CsBiF4 [P4/mmm] / AM05 / theoretical VBM–CBM gap 3.56 eV
MnGaGe [Fmmm] / AM05 (remark: doubtful: the result may owe much to the strain of another method's geometry) / net magnetic moment μ 0.74 μB per atom; vs measured: MnGaGe (P4/nmm): net moment = 0.553 μB/atom (at 4.2 K, from the saturation magnetisation)